formula	symmetry	case	functional	remark	result	experimental value
trigonal La2Pd6B	P-3m1	(0001)-oriented surface, 15.9 Å slab	DFT-PBEsol	-	N(E) within ~0.2 eV of EF 0.327 states/eV per atom	-
monoclinic Mo2ReSSe5	Cm	two-dimensional crystal, 1 monolayer	rVV10	doubtful: the average over energy may be far from the value at the Fermi level itself, and can even change the other way	N(E) within ~0.2 eV of EF 0.625 states/eV per atom	-
orthorhombic Sr2Cu2Zn	Immm	(100)-oriented surface, 8.5 Å slab	r2SCAN+SOC	-	N(E) within ~0.2 eV of EF 0.616 states/eV per atom	-
tetragonal Ti4VN4	I4/m	(001)-oriented surface, 6.3 Å slab	DFT-HSE06	-	N(E) within ~0.2 eV of EF 0.263 states/eV per atom; DOS spin polarization near EF 13.85 %; max. atomic spin moment ms 1.781 μB	-
triclinic AgCu3In	P-1	(001)-oriented surface, 12.1 Å slab	DFT-HSE06	-	N(E) within ~0.2 eV of EF 0.301 states/eV per atom	-
trigonal Ca2NiC2	P-3m1	(010)-oriented surface, 8.9 Å slab	DFT-r2SCAN	-	N(E) within ~0.2 eV of EF 0.465 states/eV per atom	-
Ti4IrRh	P4/mmm	-	DFT-PBEsol	-	N(E) within ~0.2 eV of EF 0.420 states/eV per atom	-
cubic Mn2FeAs	F-43m	-	DFT-r2SCAN	doubtful	N(E) within ~0.2 eV of EF 0.433 states/eV per atom; average Fermi velocity 2.742 10⁵ m/s; DOS spin polarization near EF 98.07 %; max. atomic spin moment ms 3.004 μB	-
tetragonal Ta2W	I4/mmm	-	DFT-HSE06	-	N(E) within ~0.2 eV of EF 0.746 states/eV per atom; average Fermi velocity 6.355 10⁵ m/s	-
Co2AlSi	P4/mmm	(110) surface, 11.4 Å film	DFT-PBEsol	-	N(E) within ~0.2 eV of EF 0.599 states/eV per atom	-
AlB2-type TaB2	P6/mmm	(10-11) surface, 12.4 Å film	HISS	-	N(E) within ~0.2 eV of EF 0.174 states/eV per atom	-
NaCl-type PuAs	-	-	r2SCAN+SOC	-	N(E) within ~0.2 eV of EF 1.602 states/eV per atom; max. atomic spin moment ms 4.781 μB; highest atom-resolved orbital moment mL in absolute value 1.719 μB	ordered moment 0.67 μB (for Pu)
monoclinic WV3Se8	Cm	two-dimensional crystal, number of layers: 2	r2SCAN+D3(BJ)	-	N(E) within ~0.2 eV of EF 0.155 states/eV per atom; max. atomic spin moment ms 1.167 μB	-
tetragonal Ni4Al	I4/m	(001)-oriented surface, 7.1 Å slab	rVV10	-	N(E) within ~0.2 eV of EF 1.614 states/eV per atom	-
monoclinic Mg5Ga2	C2/c	(001)-oriented surface, 4.5 Å slab	DFT-PBEsol	doubtful	N(E) within ~0.2 eV of EF 0.453 states/eV per atom	-
monoclinic Zr2CoSi2	C2/m	(010)-oriented surface, 7.7 Å slab	DFT-HSE06	-	N(E) within ~0.2 eV of EF 0.498 states/eV per atom	-